Calculated properties

crystal & space group & case & method & remark & volume [A^3/atom] & measured \\
\hline
rhombohedral KLuO₂ & R3̄m, no. 166 & - & r²SCAN & - & 15.3 & - \\
epsilon-Ti2N & P42/mnm & -1.2% biaxial strain in the (100) plane & r²SCAN & - & 12.1 & unstrained Ti2N (P42/mnm): volume 12.37 Å³/atom (diffraction) \\
C24H16 & P21 & at 2 GPa & CHGNet 0.3.0+D3(BJ) (machine-learned potential) & doubtful: it relaxed to a cell whose proportions differ from the given one's by over 8% & 7.7 & C24H16 (P21) at ambient pressure: volume 9.31 Å³/atom (293 K, diffraction) \\
tetragonal ordered Ba₀.₅Sr₀.₅MgSi & P4mm, no. 99 & - & r²SCAN & - & 27.1 & - \\
tetragonal BeCaO₂ & I4̄2d, no. 122 & - & HSE & - & 10.2 & - \\
trigonal Hf₆ScGaN & P3m1, no. 156 & - & r²SCAN & - & 19.4 & - \\
hexagonal dilithium disulfide & P6₃/mmc, no. 194 & biaxial ε_∥ = +1.5%, (0001) plane & GGA-PBEsol & - & 16.3 & - \\
cubic IrRu₇ & Fm3̄m, no. 225 & - & r²SCAN & - & 13.7 & - \\
tetragonal GaBSb₂ & P4̄m2, no. 115 & - & r²SCAN & - & 23.2 & - \\
1T-VSeS & P3m1 & - & r2SCAN+rVV10 & - & 18.5 & - \\
Nb2Rh2GaBi & I-42d & - & vdW-DF2 & - & 21.1 & - \\
rhombohedral FeCu₂Al₄ & R3̄m, no. 166 & R3̄m configuration, 100% heteroatomic pairs & GGA-PBEsol & - & 13.5 & - \\
triclinic C₅H₁₃N₃O₃ & P1̄, no. 2 & biaxial ε_∥ = +2%, (001) plane & r2SCAN+rVV10 & - & 8.8 & unstrained C5H13N3O3 (P-1): volume 9.02 Å³/atom (120 K, diffraction) \\
rhombohedral Ta₅C₄N & R3̄m, no. 166 & - & PET-OMat-S (machine-learned potential) & - & 11.2 & - \\
RuCo2Ni2Si10 & R3m & - & MACE-MPA-0 (machine-learned potential) & - & 13.6 & - \\
tetragonal VTaMoMn & P4₂/mmc, no. 131 & - & GGA-PBEsol & - & 14.1 & - \\
tetragonal TbPt₂Si₂ & I4/mmm, no. 139 & - & MACE-MPA-0 (machine-learned potential) & - & 17.2 & - \\
trigonal NiAg₃InBi & P3m1, no. 156 & - & GGA-PBEsol & - & 18.6 & - \\
Cd3HgTe4 & R3m & - & HSE & - & 35.4 & - \\
trigonal TaHf₇N₄ & P3m1, no. 156 & - & GGA-PBEsol & - & 14.9 & - \\
monoclinic ordered Mo₀.₅W₀.₅FeAs₂ & Pm, no. 6 & - & PET-OMat-S (machine-learned potential) & - & 15.6 & - \\
hexagonal PdPtFe₆ & P6̄m2, no. 187 & - & r²SCAN & - & 13.2 & - \\
tetragonal Ni₄Cu₅ & I4/mmm, no. 139 & - & r2SCAN+rVV10 & - & 10.8 & - \\
orthorhombic lead monosulfide & Cmcm, no. 63 & - & LDA & - & 24.4 & PbS (Fm-3m): volume 26.15 Å³/atom (diffraction) \\